Simulation summary

GGA-PBEsol gives LiAg3O2 (Ibam) (+2.25% biaxial strain in the (001) plane) a V/N of 14.0 Å^3/atom. As measured, unstrained LiAg3O2 (Ibam) has a volume of 14.10 Å³/atom (diffraction).
GGA-PBEsol gives VZrSe₄ (Pc) (+1.6% biaxial strain parallel to (001), zero out-of-plane strain) a density of states within about 0.4 eV of the Fermi energy of 0.378 states/eV per atom, a spin polarization near the Fermi level of 72.94 %, a largest local spin magnetic moment μ_spin of 1.282 μ_B, a strain energy E_s of 5.351 meV per atom and an avg. in-plane stress (+ = tension) of 2.508 GPa.
GGA-PBEsol predicts that GaPb₂SbO₆ (P4/mmm) (+2% isotropic strain within the (100) plane) has a V/N of 12.8 Å^3/atom.
GGA-PBEsol gives TiHf2NbO8 (Cmmm) (+0.8% biaxial strain in the (001) plane) a net spin moment of 0.07 μ_B/atom.
SevenNet-l3i5 (machine-learned potential) gives Pd₅Co₂Fe₃ (C2/m) (+1.6% isotropic strain within the (100) plane) a V/N of 13.9 Å^3/atom.
PET-OMat-S+D3(BJ) (machine-learned potential) gives a freestanding sheet of Hf₃S₅Te (strained +3% along both in-plane axes) (remark: without LO-TO splitting) a highest-frequency Γ mode without LO–TO splitting of 303 cm^-1.
GGA-PBEsol gives In₃Ni₂ (P3̄m1) an a of 4.343 Å, a c-axis lattice parameter of 5.277 Å, a mass per unit volume of 8.895 g/cm^3, a mean NN distance of 2.614 Å, a shortest In–neighbor distance in the first coordination shell of 2.613 Å and a distance from indium to the furthest atom in its first coordination sphere of 3.127 Å. Experiment gives In3Ni2 (P-3m1) a = 4.39 Å (experimental value quoted from a crystallographic compilation).
PBE0@PBE predicts that a freestanding sheet of InS (indium monosulfide) (using the InSe cell parameters) has a computed energy gap of 2.68 eV.
LDA gives WHf (Pm3̄m) a V/N of 17.4 Å^3/atom.
GGA-PBE gives BiZnK₄As (R3m) a Hill shear modulus of 5.74 GPa, a VRH Young's modulus of 14.97 GPa, a C11 of 23.02 GPa, a C12 of 7.61 GPa and a C13 of 5.35 GPa.
MACE-MPA-0+D3(BJ) (machine-learned potential) gives TiZrBa₂O₆ (Fm3̄m) an energy difference ΔE with respect to the Pmm2 phase of -10.45 meV per atom.
PET-MAD-S 1.6 (machine-learned potential) predicts that anti-CdI2-type tantalum hemicarbide (-1.2% isotropic strain within the (0001) plane) (remark: without LO-TO splitting) has a highest-frequency Γ mode without LO–TO splitting of 614 cm^-1.
GGA-PBE predicts that zinc-blende cadmium telluride (F4̄3m) (+1% isotropic strain within the (110) plane) has a V/N of 36.5 Å^3/atom. When unstrained CdTe (F-43m) is measured, the volume is 34.01 Å³/atom (diffraction).
r²SCAN gives alpha-magnesium (at 0.5 GPa) a product of resistivity and electron mean free path along the c direction of 9.573 10⁻¹⁶ Ω m².
GGA-PBEsol gives GaSc₂P₃ (P6̄m2) a formation energy from the elements of -0.87 eV/atom.
PET-OMAD-S (machine-learned potential) gives ZrC (zirconium carbide) (Fm3̄m) (using the TaC cell parameters) a longitudinal sound speed in the polycrystalline material of 9.411 km s⁻¹, a v_t (polycrystal) of 5.160 km s⁻¹ and a Debye temperature from elastic constants of 771.5 K. Measurements on unstrained ZrC (NaCl type, Fm-3m) find a Debye temperature of 690 K (from elastic constants).
GGA-PBEsol predicts that NiPtGeSi (Pmn2₁) (+1.5% isotropic strain within the (100) plane) has an a of 3.466 Å, a b-axis lattice constant of 5.530 Å, a c-axis lattice parameter of 5.964 Å, a mass per unit volume of 10.30 g/cm^3, a mean NN distance of 2.376 Å and a shortest Ni–neighbor distance in the first coordination shell of 2.414 Å.
LDA predicts that Mo3ReS5Se3 (P3m1) (+1.6% biaxial strain in the (0001) plane) has a net spin moment of 0.00 μ_B/atom.
GGA-PBEsol gives ZnMgGe₂Sb₄ (I4̄) a formation energy from the elements of 0.01 eV/atom.
PET-OMAD-S (machine-learned potential) predicts that InGaZnO₄ (IGZO) (R3m) (+1% isotropic strain within the (0001) plane) has a strain energy E_s of 1.806 meV per atom and an avg. in-plane stress (+ = tension) of 2.482 GPa.
HSE06@PBE predicts that ordered Ga₀.₇₅Al₀.₂₅N (Pm) (uniaxially strained by -1.2% along [010]) has a computed E_g (direct) of 3.721 eV. Experimentally, Ga0.75Al0.25N (alloy, P63mc) has a band gap of 3.95 eV (film, 106 nm, 300 K, spectroscopic ellipsometry).
GGA-PBEsol gives Sn2GeSiO8 (I-4) (-0.75% biaxial strain in the (100) plane) (remark: doubtful) a hole eff. mass (directional harmonic avg.) of 8.890 m_e.
GLLB-SC predicts that GeSi₂O₆ (C222) (uniaxially strained by -0.5% along [001]) has an electron band mass of 0.59 m_e.
GGA-PBE predicts that L12 GaFe₃ has a V/N of 12.2 Å^3/atom. Experiment gives it a volume of 12.45 Å³/atom (diffraction).